orthorhombic titanium monosulfide (Pnma, orthorhombic), in the unit cell of TiSe / HSE / calculated bandgap energy: 0.00 eV
monoclinic CaZrGeO5 (C2/c, monoclinic), ε_biax = +0.8% in the (001) plane / HSE / calculated bandgap energy: 5.62 eV
monoclinic InGaAl2Sb2As2 (Cm, monoclinic), uniaxial [010] strain of +3.6% / HSE / distance from Sb to its farthest first-shell neighbor: 2.808 Å / average transverse strain: -0.882 %
rhombohedral InGa2AlAs4 (R3m, rhombohedral) / GGA-PBEsol / V/N: 24.1 Å3/atom
SrHgAsH (P3m1) / GGA-PBEsol / enthalpy of formation: -0.55 eV per atom
monoclinic ordered Hg0.5Zn0.5Te (Cm, monoclinic) / SevenNet-0 (machine-learned potential) / enthalpy of formation: -0.33 eV per atom
rhombohedral SrAg2Al (R-3m, rhombohedral) / PET-MAD-S 1.6 (machine-learned potential) / enthalpy of formation: -0.26 eV per atom
tetragonal ordered Zn0.5Cd0.5Se (P-4m2, tetragonal) / HSE / calculated bandgap energy: 1.84 eV; vs observed: Zn0.5Cd0.5Se (alloy, F-43m): band gap = 2.1 eV (experimental value quoted from Adachi's 2009 compilation)
orthorhombic Cs2SiP2 (Ibam, orthorhombic) / r2SCANh / calculated bandgap energy: 2.13 eV
hexagonal zirconium monoxide (P-62m, hexagonal), [0001], [1-100] shear strain component = +5.4% / r²SCAN / average nearest-neighbor distance: 2.164 Å / shortest O–neighbor distance in the first coordination shell: 2.142 Å / distance from O to its farthest first-shell neighbor: 2.323 Å
rhombohedral PbBi2TiO6 (R3, rhombohedral) / GGA-PBEsol (remark: without LO-TO splitting) / maximum zone-center phonon frequency (no LO-TO splitting): 605 cm^-1
full-Heusler NbFe2Al / LC-ωPBE / calculated bandgap energy: 5.75 eV
tetragonal BeAg2SiS4 (I-4, tetragonal) / PET-OMat-S (machine-learned potential) / Hill-averaged shear modulus G_H: 23.18 GPa / E_VRH: 62.48 GPa / second-order elastic constant C11: 97.45 GPa / second-order elastic constant C12: 59.58 GPa / second-order elastic constant C13: 55.83 GPa / second-order elastic constant C33: 81.37 GPa
cubic Li4HF3 (Pm-3m, cubic) / HSE / calculated E_g^dir: 8.599 eV / hole eff. mass (directional harmonic avg.): 2.030 m_e / Hill-averaged shear modulus G_H: 48.75 GPa / E_VRH: 116.2 GPa / second-order elastic constant C11: 108.6 GPa / second-order elastic constant C12: 40.04 GPa
cubic Pd2AgAs (Fm-3m, cubic) / HISS (remark: without LO-TO splitting) / maximum zone-center phonon frequency (no LO-TO splitting): 177 cm^-1
cubic NbRu2Al (Fm-3m, cubic), (001) biaxial strain, ε_∥ = +1.5%, ε_⊥ = 0 / r²SCAN (remark: without LO-TO splitting) / maximum zone-center phonon frequency (no LO-TO splitting): 297 cm^-1